Computed values

Q: What does rVV10 give for a two-dimensional (2D) nanosheet of SnZrO3 in #148 (3 layers)?
A: The electron affinity is 2.8 eV.

Q: What does HSE06 give for a neutral Zr-site vacancy (4-fold site) in Zr4SiC2 in #11 (28-atom cell, from the pure elements) (remark: doubtful: it includes the strain energy of another functional's geometry)?
A: The formation energy is 6.4 eV.

Q: What does PBEsol give for the (010) IrCo5Al6 surface in #65 (12.1 Å film)?
A: The work function is 5.0 eV.

Q: What does PBEsol give for the (010) surface of BaAg5Ga2 in Immm (3.8 Å film) (remark: doubtful)?
A: The work function is 3.8 eV.

Q: What does PBEsol give for the (100) Au4Ag3Sn2 surface in #12 (4.4 Å film)?
A: The work function is 4.1 eV.

Task: estimate the r2SCAN result for a Mo atom occupying a Ga lattice site (site 2 of 2) in CaGa4O7 in #15 (1 in 16).
Answer: substitution energy 3.2 eV

Task: estimate the HSE06+D3(BJ) result for a neutral V vacancy (next to 6 S) in W2V2S7Se in P3m1 (36-atom cell).
Answer: density of states within about 0.4 eV of the Fermi level 0.085 states/eV per atom and largest spin moment on one atom 1.089 μB

Q: What does r2SCAN give for the (110) cesium silver iron chloride double perovskite surface (10.7 Å film) (remark: not the ground state)?
A: The largest spin moment on one atom is 4.016 μB.

Q: What does LDA give for a neutral Fe-on-Co antisite (next to 12 Co) in FeCo7 in Fm-3m (32-atom cell)?
A: The density of states within about 0.4 eV of the Fermi level is 1.288 states/eV per atom, the spin polarisation near the Fermi level is -39.67 %, the net spin moment of the cell is 55.67 μB and the largest spin moment on one atom is 2.620 μB.

Q: What does r2SCAN+rVV10 give for an As atom occupying a Sn lattice site in atokite (Pd3Sn) (1 in 8) (remark: doubtful)?
A: The substitution energy is 1.4 eV.

Task: estimate the PBEsol result for the (100) orthorhombic GdVO3 surface (5.6 Å film) (remark: not the ground state).
Answer: magnetic moment 1.8 μB per atom

Task: estimate the r2SCAN result for a (100) thin film of ScAlGe (about 8 Å thick (on the ordered crystal's own axes), with Tl for the outermost Al).
Answer: work function 3.1 eV

Q: What does RS-DDH give for ferric arsenate in #2?
A: The calculated widest gap near the Fermi level is 4.474 eV, the calculated gap between filled and empty levels is 4.474 eV and the largest spin moment on one atom is 4.057 μB.
In experiments on FeAsO4 (P21/c), the ordered moment is 4.01 μB (for Fe, 4.2 K, time-of-flight neutron powder diffraction).

Task: estimate the vdW-DF3-opt2 result for Nb2WCo9 in #123.
Answer: density of states within about 0.4 eV of the Fermi level 0.928 states/eV per atom

Q: What does PBEsol give for a neutral N-site vacancy (site 2 of 5) in Sr3Ga3N5 in #2 (44-atom cell)?
A: The calculated widest gap near the Fermi level is 1.190 eV and the calculated gap between filled and empty levels is 0.034 eV.

Q: What does r2SCAN give for Cd substituting for Zn (site 2 of 4) in Hg2Zn4S3Se3 in P1 (1 in 8)?
A: The substitution energy is 0.2 eV.

Q: What does TM give for a neutral Al-on-Mg antisite (14-fold site) in CaMg8Al4 in #12 (26-atom cell, from the pure elements) (remark: doubtful: it includes the strain energy of another functional's geometry)?
A: The formation energy is 0.3 eV.

Task: estimate the r2SCAN+rVV10 result for Ru substituting for Fe (site 3 of 3) in W2Fe3Al2 in R3m (1 in 12).
Answer: substitution energy -0.4 eV

Q: What does SCAN+rVV10 give for the (110) IrCoPtAl surface in #99 (5.9 Å film)?
A: The magnetic moment is 0.6 μB per atom.

Q: What does PBEsol give for a (001) thin film of La5P4As (about 11 Å thick ({110} on the underlying cubic axes), with Ce for the outermost La)?
A: The density of states within about 0.2 eV of the Fermi level is 2.094 states/eV per atom, the spin polarisation near the Fermi level is 81.43 % and the largest spin moment on one atom is 0.746 μB.

Q: What does r2SCAN give for the (10-10) V2WB6 surface in #191 (9.0 Å film) (remark: doubtful)?
A: The density of states within about 0.2 eV of the Fermi level is 0.547 states/eV per atom.

Q: What does LDA give for the (100) Cu5Ge surface in #12 (11.4 Å film)?
A: The work function is 4.6 eV.

Q: What does PBEsol give for a Hf atom occupying a Zr lattice site in ZrAgZnSn in #47 (1 in 8)?
A: The density of states within about 0.4 eV of the Fermi level is 0.356 states/eV per atom.

Task: estimate the r2SCAN+SOC result for VMnGa in I4mm.
Answer: density of states within about 0.4 eV of the Fermi level 0.768 states/eV per atom